PET-OMat-S (machine-learned potential) predicts that Zn2SeS in P3m1 (2 + 2 superlattice) has a mean atomic volume of 21.9 Å³/atom.

PET-OMat-S (machine-learned potential) predicts that MgVP2 in P6_3/mmc has a mean atomic volume of 16.1 Å³/atom.

RPBE gives face-centered cubic Ir a mean atomic volume of 14.7 Å³/atom. In the lab, it shows a volume of 14.15 Å³/atom (diffraction).

r2SCAN gives HfZrTi2Si2Ge2 in Pm (1 + 1 superlattice) a mean atomic volume of 16.6 Å³/atom.

PET-OMat-S+D3(BJ) (machine-learned potential) predicts that AsSI in Pnma has a mean atomic volume of 26.7 Å³/atom.

SevenNet-0 (machine-learned potential) predicts that H2CaCdO2Cl2 in P3m1 (3 + 3 superlattice) has a mean atomic volume of 16.4 Å³/atom.

rSCAN gives Cs2Na2TeS in P4mm (1 + 1 superlattice) a mean atomic volume of 35.2 Å³/atom.

PBE gives SiGeC6 in P-4m2 (2 + 2 superlattice) a mean atomic volume of 8.4 Å³/atom.

GFN1-xTB (tight binding) gives NbMoS4 in P-6m2 a mean atomic volume of 17.0 Å³/atom.

PET-OMat-S+D3(BJ) (machine-learned potential) gives In2MgZnSi2N6 in P1 (2 + 2 superlattice) a mean atomic volume of 12.0 Å³/atom.

PBEsol gives Pd2AgSn in Fm-3m a mean atomic volume of 16.3 Å³/atom.

PBE predicts that Cd2AsCl in P3m1 has a mean atomic volume of 31.6 Å³/atom.

MACE-MPA-0 (machine-learned potential) predicts that HfZrTi2O8 in P21 (2 + 2 superlattice) has a mean atomic volume of 11.6 Å³/atom.

PBE gives MgZnSSe in Pm (1 + 1 superlattice) a mean atomic volume of 23.3 Å³/atom.

PET-OMat-S (machine-learned potential) predicts that TaTiNb2C2 in P3m1 (2 + 2 superlattice) has a mean atomic volume of 13.9 Å³/atom.

PBEsol predicts that CsSnBrCl2 perovskite in P4/mmm has a mean atomic volume of 35.2 Å³/atom.

PBEsol predicts that TaInSeS in Pmc21 (2 + 2 superlattice) has a mean atomic volume of 21.7 Å³/atom.

PBE+D4 gives CuAu-ordered Ga2SbAs in P-4m2 (1 + 1 superlattice) a mean atomic volume of 25.8 Å³/atom.

rigid-ion Morse (force field) predicts that Ba2SnGeO6 in P4/mmm (1 + 1 superlattice) has a mean atomic volume of 13.0 Å³/atom.

PBE gives 4H-ZnS in P6_3mc a mean atomic volume of 20.2 Å³/atom. In experiments on it, the volume is 19.81 Å³/atom (4-layer polytype, diffraction).

PBEsol gives Mg2TeSe in P4/nmm (4 + 4 superlattice) a mean atomic volume of 23.5 Å³/atom.

r2SCAN gives Pb2Si2CGe3 in Pmm2 a mean atomic volume of 23.0 Å³/atom.

PBE predicts that HfTiGe2Si2 in P2 (2 + 2 superlattice) has a mean atomic volume of 16.1 Å³/atom.

PBE predicts that Ga3As2Sb in I-4m2 has a mean atomic volume of 25.8 Å³/atom.

PBEsol gives La3Pb in Pm-3m a mean atomic volume of 31.0 Å³/atom.

rev-vdW-DF2 predicts that HfZrS2Se2 in P3m1 (1 + 1 superlattice) has a mean atomic volume of 23.5 Å³/atom.

PBEsol predicts that Co3Ni3N2 in P312 (2 + 2 superlattice) has a mean atomic volume of 9.3 Å³/atom.

PBE gives TaWCN in P3m1 a mean atomic volume of 10.8 Å³/atom.

PBEsol predicts that zinc-blende MgO has a mean atomic volume of 12.0 Å³/atom. Experiment gives MgO (Fm-3m) a volume of 9.35 Å³/atom (300 K, diffraction).

PBEsol predicts that TaNbC2 in P-6m2 has a mean atomic volume of 11.3 Å³/atom.

PET-OMat-S (machine-learned potential) predicts that SiGeN2O in Cm (2 + 2 superlattice) has a mean atomic volume of 13.0 Å³/atom.

MACE-MPA-0 (machine-learned potential) predicts that AgAu in P4/mmm (1 + 1 superlattice) has a mean atomic volume of 18.0 Å³/atom.